First-principles data

Si3Ge5 (P-43m, no. 215) was studied in PBE, where its density equals 4.153 g/cm³, its mean distance to the nearest neighbour equals 2.435 Å, its lattice constant a equals 5.635 Å and its mean distance from the Ge site to its 4 nearest neighbours equals 2.446 Å. Experiment gives Sb (P63/mmc) a = 3.33, c = 5.23 Å (diffraction). Experiment gives Sb (grey, R-3m) a density of 6.68 g/cm³ (293 K). Within PBE+D3(BJ), Sb (P6_3/mmc, no. 194) is found to have a density of 7.780 g/cm³, a mean distance to the nearest neighbour of 3.260 Å, a lattice constant a of 3.394 Å, a lattice constant c of 5.210 Å and a shortest distance from Sb to another atom of 3.260 Å. Within PBE, ZrHfSrBaO6 (F-43m, no. 216) is found to have a density of 6.674 g/cm³, a mean distance to the nearest neighbour of 2.262 Å, a lattice constant a of 8.377 Å and a mean distance from the Ba site to its 3 nearest neighbours of 2.962 Å. Within PBE, AlGaBi2 (P3m1) is found to have a density of 6.396 g/cm³, a mean distance to the nearest neighbour of 2.785 Å, a lattice constant a of 4.544 Å, a lattice constant c of 7.473 Å and a mean distance from the Al site to its 4 nearest neighbours of 2.787 Å.